| Compound | Symmetry | Theory | Result | lab value |
|---|---|---|---|---|
| LaNiSi | I41md | r2SCAN | electron phonon coupling lambda 0.77; three lowest branches share of lambda 29 %; superconducting temperature 5.3 K; superconducting temperature anisotropic 6.3 K; superconducting temperature by McMillan's formula 5.9 K; superconducting temperature by Allen and Dynes formula 6.1 K | electron–phonon coupling constant = 0.48 (polycrystal, by McMillan's formula, from Tc and the calorimetric Debye temperature), superconducting temperature = 1.23 K |
| olivine-type CoMgSiO<sub>4</sub> | - | r²SCAN+U and HSE06 | static permittivity 7.6 | - |